[HSE] BaIr (space group #63) (remark: doubtful: it includes the strain energy of another functional's geometry): E_form = -0.2 eV atom⁻¹
[GGA-PBEsol] VMnIrRh (space group #47) (remark: doubtful): orbital contribution to the magnetic moment of the most magnetic element = 0.036 μ_B
[BEEF-vdW] Na2CuSbS4 (space group #38): theoretical band-gap energy = 0.0 eV
[r²SCAN] KAuC2N2 (space group #166) (remark: doubtful: two programs disagree under PBEsol): cell volume per atom = 22 Å³ per atom; vs experimental value: KAuC2N2 (R-3): volume = 22.41 Å³/atom (diffraction)
[GGA-PBEsol] Co3Ag2Cu2 (space group #8): unit-cell parameter a = 10.55 Å, unit-cell parameter b = 2.637 Å, lattice parameter c = 6.533 Å, calculated density = 9.811 g/cc, average nearest-neighbor distance = 2.467 Å, interaxial angle β in the conventional cell = 104.6 degrees
[r2SCAN+D3(BJ)] Hf2Sn3Te10 (space group #164), +2% (0001) biaxial strain: out-of-plane strain normal to (0001) = -2.525 %
[rev-vdW-DF2] PbZnSSe (space group R3m): conduction-band effective mass = 0.65 m₀
[r2SCAN+rVV10] MgNiPt3S5O3 (space group Cm): density of states within about 0.4 eV of the Fermi energy = 0.382 states/eV per atom
[SevenNet-0 (machine-learned potential)] ordered Cd0.125Hg0.375Zn0.5S (space group #156): lowest zone-centre optic mode frequency (negative when imaginary) = 17.63 cm-1
[BLYP] Pt6CuSb (space group P4/mmm), P4/mmm order with 33% unlike pairs (remark: doubtful: it includes the strain energy of another functional's geometry): energy difference ΔE with respect to the Fm-3m ordered configuration = -10.30 meV per atom
[HLE16] K2HgSiSe4 (space group #121): ⟨ε∞⟩ = 4.241, static refractive index n(0) averaged over directions = 2.059
[SOGGA] BaVP2 (space group #129): net spin moment = 0.1 μ_B/atom
[PBEsol+DMFT] Ir2Ni (space group #12): highest long-lived on-site d-electron moment in the paramagnetic (PM) phase = 0.188 μ_B, maximum short-time (τ = 0) d-shell moment = 1.069 μ_B, effective mass enhancement = 1.244
[r²SCAN] IrPt2PdSi4 (space group #6): E_form = -0.7 eV atom⁻¹
[HSE] triclinic CaGe2O5, at a pressure of 3 GPa: unit-cell parameter a = 5.383 Å, unit-cell parameter b = 5.513 Å, lattice parameter c = 6.841 Å, calculated density = 4.935 g/cc, average nearest-neighbor distance = 1.827 Å, first-shell Ge bond distance (max.) = 1.957 Å; vs experimental value: CaGe2O5 (P-1): c = 6.862 Å (powder X-ray diffraction, on the paper's own axes); CaGe2O5 (phase not stated) at ambient pressure: density = 4.86 g/cm³
[DFT-LDA] ordered Mg1.5Hg0.5Au (space group #123): cell volume per atom = 17 Å³ per atom
[HSE] HgIn4As4S (space group #160), constrained to the HgIn4As4Se lattice: theoretical smallest valence-to-conduction band gap at the same k-point = 0.209 eV
[r2SCAN+SOC] ordered Y2Se0.5Te2.5 (space group #12), +2.4% (010) biaxial strain: density of states within about 0.2 eV of the Fermi energy = 0.077 states/eV per atom
[r²SCAN] HfGe2 (space group P6/mmm): cell volume per atom = 19 Å³ per atom; vs experimental value: HfGe2 (Cmcm): volume = 18.03 Å³/atom (diffraction)
[HSEsol+SOC] Lu2SiSe (space group #166), constrained to the Sc2SiSe lattice: theoretical band-gap energy = 0.0 eV
[MACE-MPA-0 (machine-learned potential)] V2TaMn3 (space group #123): Hill shear modulus = 85.48 GPa, VRH Young's modulus = 230.0 GPa, C11 = 430.1 GPa, C12 = 132.0 GPa, C13 = 177.1 GPa, C33 = 396.2 GPa
[GGA-PBEsol] Sr2LaTaO6 (space group #148), constrained to the Ba2LaTaO6 lattice: K0 = 99 GPa
[r2SCAN+rVV10] LiCoCl3 (space group #36), ferromagnetic configuration: largest on-site spin moment = 2.577 μ_B
[PET-MAD-S 1.6 (machine-learned potential)] Ti2CuAl (space group P21/m), -2.4% uniaxial strain along [100]: strain energy = 1.940 meV per atom, uniaxial stress σ (positive in tension) = -1.681 GPa